DFT results

According to r2SCAN, against HSE06's band edges, the point defect N_O in SnGe3O8 in Immm, orthorhombic has a distance of the deepest charge transition level from the closer band edge of 1.00 eV and an acceptor transition level of the dopant relative to the valence-band maximum of 2.28 eV.
At the r2SCAN+rVV10 level, Cs3Bi in Fm-3m shows an atomic volume of 49.1 Å^3/atom.
At the DFT (r2SCAN) level, Zn2La in Imma, orthorhombic shows a volumetric mass density of 6.80 g/cm^3, an energy relative to the most stable decomposition products of -48 meV atom⁻¹, an atomisation energy per atom of 2.69 eV/atom and a density of states at the Fermi energy of 0.83 per eV per atom.
According to DFT (r2SCAN), Ca2BaO3 in P-3m1, trigonal has a bulk modulus of 98 GPa.
At the DFT (r2SCAN) level, Al5Se8 in F-43m, cubic shows a bulk modulus of 58 GPa.
According to DFT (LDA), a (131)-oriented surface of AlTi3N in Cmcm, orthorhombic has a surface energy γ of 2.57 J m⁻².
At the DFT (r2SCAN) level, Ni3CoSi4 in Pm, monoclinic shows a volumetric mass density of 6.12 g/cm^3, an energy relative to the most stable decomposition products of 6 meV atom⁻¹, an atomisation energy per atom of 5.13 eV/atom and a density of states at the Fermi energy of 0.25 per eV per atom.
At the DFT (r2SCAN) level, Ho4Sb3 in I-43d, cubic shows a bulk modulus of 74 GPa.
At the r2SCAN+rVV10 level, a (110)-oriented surface of Bi2TlCa in P4/mmm, tetragonal shows a surface energy γ of 0.55 J m⁻².
According to DFT (r2SCAN), Ga2Si2O7 in C2/c has a high-frequency dielectric constant of 2.99, a min. optical phonon freq. (Γ point) of 123 cm⁻¹ and a top of the phonon spectrum at Γ with the LO–TO correction applied of 1168 cm⁻¹.
At the hybrid DFT (HSE06) level, sodium dimolybdate in P-1, triclinic shows a calculated band gap E_g of 4.67 eV.
At the r2SCAN+U level, VTiSr3O7 in I4mm, tetragonal shows an E_f of -3.20 eV/atom.
At the DFT (r2SCAN) level, Zr5MnBa24O36 in P-3, trigonal (remark: the magnetic order is undecided) shows a maximum local magnetic moment of 2.59 μB, a magnetic polarization J of 0.03 T and an E(lowest non-FM order) − E(FM) of 0.0 meV per magnetic atom.
According to DFT (r2SCAN), the point defect O_i in ZnCd4O5 in R3m, rhombohedral (remark: may include the filling of a band) has an interstitial oxygen binding energy of -0.56 eV.
At the DFT (r2SCAN) level, the neutral point defect V_Pt in Pt5Ni7 in P2, monoclinic shows a ΔM_tot per vacancy of -0.23 μB.
At the DFT (PBEsol) level, Ni5Mg4Sb4 in R3m, rhombohedral shows a volumetric mass density of 6.64 g/cm^3, an energy relative to the most stable decomposition products of 13 meV atom⁻¹ and a density of states at the Fermi energy of 0.45 per eV per atom.
At the DFT (r2SCAN) level, niobium arsenide in P-6m2, hexagonal shows an E_f of -0.79 eV/atom.
At the a hydrogen-like model (on r2SCAN+rVV10's band mass) level, interstitial Li in MgCdZn2Se4 in I-42m (remark: a hydrogen-like estimate) shows a donor level below the CBM of 0.03 eV and a distance of the deepest charge transition level from the closer band edge of 0.03 eV.
At the r2SCAN+DMFT at 600 K, paramagnetic level, Ga3MnMg2 in Cmcm, orthorhombic (double counting: following, kelvin: 600) shows a DMFT bandgap E_g in the PM phase of 0.0 eV, a largest screened local moment along one axis from paramagnetic DMFT of 2.43 μB and a largest equal-time local moment ⟨m_z²⟩^(1/2) from dynamical mean-field theory (DMFT) of 2.96 μB.
According to hybrid DFT (HSE06), NaAlSe2 in I-42d has a calculated minimum direct band gap of 3.68 eV and a calculated electronic band gap E_g with SOC included of 3.62 eV.
According to hybrid DFT (HSE06), Ta2AgTe4 in C2/m, monoclinic has a magnetic moment of 0.00 μ_B/atom.
According to r2SCAN+rVV10, a (102)-oriented surface of InPb2I5 in I4/mcm, tetragonal has a surface energy γ of 0.23 J m⁻².
According to hybrid DFT (HSE06), Sr2GaSbO6 in C2/m has a calculated band gap E_g of 3.31 eV. In the lab, Sr2GaSbO6 (B-site ordered tetragonal double perovskite, I4/m) shows a band gap of 3.83 eV (powder, 300 K, diffuse reflectance).
At the r2SCAN+U level, Mo7HfCr8F48 in R-3, rhombohedral shows a volumetric mass density of 4.32 g/cm^3, an energy relative to the most stable decomposition products of 20 meV atom⁻¹ and a density of states at the Fermi energy of 0.15 per eV per atom.